DFT results

crystal; space group; functional; remark; mean atomic volume [A^3/atom]; expt.
Al2Cu; No. 11; HISS; -; 14.5; Al2Cu (I4/mcm): volume 14.96 Å³/atom (diffraction)
Y3SnSb4; Pm-3m; r2SCAN; -; 30.2; -
MnSr2SO6; No. 225; r2SCAN; not the ground state; 11.1; -
Zn2Cd6SSe7; No. 156; HISS; -; 26.6; -